Computed values

L12 titanium trialuminide in Pm3̄m, cubic, -3% [110] uniaxial strain by mBEEF => atomic volume 15 A^3/atom
trigonal Li₂MgNi₃H₉ in P3̄m1, trigonal by r²SCAN => electronic DOS in a window of about ±0.4 eV centered on the Fermi energy 0.133 states/eV per atom
Ge2Si5C in P3m1, at 12 GPa by r²SCAN => atomic volume 16 A^3/atom
orthorhombic IrCoRhAl₄ in Amm2, orthorhombic, biaxially strained by +2% in the (001) plane by r²SCAN => a 4.229 Å, b-axis lattice constant 5.810 Å, unit-cell parameter c 8.260 Å, ρ_calc 7.559 g/cm³, mean nearest-neighbour distance 2.513 Å, minimum first-shell coordination distance d_min of Al 2.503 Å
tetragonal ordered Ta₀.₆₂₅Nb₀.₃₇₅ in P4/mmm, tetragonal, biaxially strained by +1.5% in the (001) plane by GGA-PBEsol (remark: doubtful) => elastic strain energy 5.962 meV per atom
orthorhombic Ag₂SiS₂Se in Imm2, orthorhombic by HSE06 => theoretical E_g (direct) 1.409 eV
PbGe14Si in P3m1, at 2 GPa by HSE06 => theoretical band gap E_g 0.0 eV
orthorhombic TaTiMo₅Pd in Immm, orthorhombic by PET-OMat-S (machine-learned potential) => ΔH_f 0.0 eV atom⁻¹
hexagonal Mo₃ReS₈ in P6̄m2, hexagonal by rev-vdW-DF2 => ΔH_f -0.9 eV atom⁻¹
orthorhombic silver(I) dicyanamide (AgC₂N₃) in Pnma, orthorhombic, at a pressure of 4 GPa by GGA-PBEsol => hole eff. mass (directional harmonic avg.) 1.645 m_0
ZrO2 in Pca21, +1.5% biaxial strain in the (010) plane by revTPSS => theoretical E_g (direct) 4.130 eV; vs expt.: unstrained ZrO2 (monoclinic, P21/c): smallest direct gap 5.3 eV (electron energy loss spectroscopy)
orthorhombic Fe₅Pt₄Pd in Pmmm, orthorhombic, at a pressure of 12 GPa by r²SCAN => theoretical band gap E_g 0.0 eV
CuPtNi2Al2 in Amm2, +0.8% uniaxial strain along [001] by PET-OMat-S (machine-learned potential) => elastic strain energy 0.265 meV per atom, stress along the uniaxial loading direction (positive for tension) 0.885 GPa
tetragonal WTeO₆ in P4/mmm, tetragonal by r²SCAN => atomic volume 13 A^3/atom
TaRuCu4 in F-43m by HSE06 => electronic DOS in a window of about ±0.2 eV centered on the Fermi energy 0.461 states/eV per atom
monoclinic C₂₂H₁₄N₂ in P2₁/c, monoclinic, at a pressure of 3 GPa by r²SCAN+D3(BJ) => lowest zone-centre optic mode frequency (negative when imaginary) 54.57 cm^-1
monoclinic GaAl₇P₂As₆ in Pm, monoclinic, (100) in-plane biaxial strain of +2%, no out-of-plane cell relaxation by LDA => m_e* 0.14 m_0
Mg2C in Fm-3m, +2% uniaxial strain along [111], other dimensions held by HSE06 => theoretical E_g (direct) 2.179 eV, elastic strain energy 2.872 meV per atom, stress along the uniaxial loading direction (positive for tension) 3.346 GPa
trigonal NbSn₃SSe₇ in P3m1, trigonal by SCAN+rVV10 => atomic volume 25 A^3/atom
tetragonal Y₄AuZn in P4/mmm, tetragonal, (001) in-plane biaxial strain of +2.4%, no out-of-plane cell relaxation by r²SCAN => mean nearest-neighbour distance 3.111 Å, minimum first-shell coordination distance d_min of Zn 3.104 Å, distance from zinc to the furthest atom in its first coordination sphere 3.104 Å
rhombohedral BaIn₂O₄ in R3̄m, rhombohedral, +1.8% [11̄00]/[112̄0] shear strain by HSE06+D3 => mean nearest-neighbour distance 2.109 Å, minimum first-shell coordination distance d_min of Ba 2.630 Å, distance from barium to the furthest atom in its first coordination sphere 2.630 Å
tetragonal MgSnSb₂ in I4̄2d, tetragonal by PET-OMAD-S (machine-learned potential) => lowest zone-centre optic mode frequency (negative when imaginary) 50.22 cm^-1
tetragonal FeNi₄Ga₃ in P4/mmm, tetragonal by GGA-PBEsol => ΔH_f -0.3 eV atom⁻¹
cubic TiCo₄Ir in F4̄3m, cubic by revTPSS (remark: doubtful: it includes the strain energy of another functional's geometry) => ΔH_f -0.2 eV atom⁻¹
hexagonal Hf₃Ti₃CoSeS in P6̄, hexagonal, biaxially strained by -0.8% in the (0001) plane by GGA-PBEsol => electronic DOS in a window of about ±0.2 eV centered on the Fermi energy 0.636 states/eV per atom, elastic strain energy 1.461 meV per atom, mean in-plane normal stress in the tension-positive convention -2.002 GPa
orthorhombic Ga₄AlAsBi₄ in Imm2, orthorhombic by GGA-PBEsol => atomic volume 30 A^3/atom
orthorhombic Ti₆MoCo₅ in Immm, orthorhombic by mBEEF => electronic DOS in a window of about ±0.4 eV centered on the Fermi energy 0.560 states/eV per atom, spin polarisation of the electronic states near the Fermi level 47.46 %, maximum atom-resolved spin moment 1.351 Bohr magnetons
CrMn2AlB4 in Pmmm by r²SCAN => atomic volume 8 A^3/atom
PdNi6Ag3Sn2 in P-3m1 by r²SCAN => ΔH_f 0.1 eV atom⁻¹
tetragonal Pb₆CdS₇ in I4/mmm, tetragonal, biaxially strained by -1% in the (001) plane by r²SCAN => lattice strain perpendicular to the (001) planes 0.277 %
trigonal Ca₃Ag₂Sn₂P₄ in P3̄m1, trigonal by rev-vdW-DF2 => ΔH_f -0.6 eV atom⁻¹
MgPbSSe in P-6m2, +0.8% biaxial strain in the (0001) plane by SCAN => theoretical E_g (direct) 1.293 eV